Crystal  Space group  Theory  Remark  Volume [Å³/atom]  measured
MoFeO4Cl  P4/nmm, No. 129  rev-vdW-DF2  not the ground state  17.1  volume 16.24 Å³/atom (diffraction)
BiAu3Ca4  R-3m, No. 166  HSE  -  26.4  -
AgNiCo3Nb  R3m, No. 160  r²SCAN  doubtful  12.8  -
Ti3Se  Pm-3n, No. 223  optB88-vdW  -  16.1  -